First-principles data

Compound & Symmetry & Case & Theory & Result & observed \\
\hline
cubic K$_2$Sn$_2$O$_3$ & - & - & r2SCAN+rVV10 & formation energy -1.64 eV per atom & - \\
rhombohedral FeV(BO$_3$)$_2$ & R-3 & transition: Curie & r2SCAN+U fit to orders, Monte Carlo & Curie temperature by the fit to orders 180 K & - \\
monoclinic Sc$_2$InCl$_5$F$_2$ & C2/m & - & r2SCAN+rVV10 & net magnetic moment 0.00 μB per atom & - \\
cubic RbMnFeF$_6$ & F-43m & - & hybrid DFT (HSE06) & calculated band gap 3.50 eV & - \\
orthorhombic VO$_2$ & Imma & - & r2SCAN+U & density 1.94 g/cm³; energy above competing phases 141 meV/atom; states at Fermi level 0.15 per eV per atom & VO2 (P21/c): density 4.65 g/cm³ \\
KAsO3 & R-3 & - & the learned potential PET-MAD, at its own relaxed structure and not DFT's & volume in a learned potential, at its own relaxed structure 17.10 Å³ per atom; formation energy in a learned potential, at its own relaxed structures -1.640 eV per atom; energy above rivals in a learned potential, at its own relaxed structures 33 meV per atom & KAsO3 (P21/c): volume 17.18 Å³/atom (100 K, diffraction) \\
triclinic Cs$_3$Mn$_2$Cl$_9$ & P1 & - & r2SCAN+U+rVV10 & largest atomic moment 3.73 μB; magnetisation 0.00 T; lead of parallel spins over the best other order -1.7 meV per magnetic atom & - \\
chalcopyrite ZnSiN$_2$ & - & - & DFT-PBE & volume 10.5 Å³ per atom & - \\